Simulation summary

In2AlN2As (Pm), +1.6% biaxial strain in the (010) plane, other dimensions held
functional: MACE-MPA-0 (machine-learned potential)
strain energy: 5.949 meV per atom
mean in-plane stress (negative in compression): 3.268 GPa

CsCl-type YZn
functional: PBEsol
unit-cell parameter a: 3.520 angstrom
mass density: 5.874 g/cc
mean nearest-neighbour distance: 3.048 angstrom
shortest interatomic distance involving Zn: 3.048 angstrom
experiment: a = 3.577 Å

Li4MnB2O6 (No. 58)
functional: PBE+U
maximum site-projected spin moment: 4.650 μB

AgNaCl2 (R-3m)
functional: PBEsol
mass density: 3.979 g/cc
mean nearest-neighbour distance: 2.748 angstrom
unit-cell parameter a: 3.959 angstrom
unit-cell edge length c: 18.61 angstrom
⟨d⟩ from the Na site to its 6 NNs: 2.791 angstrom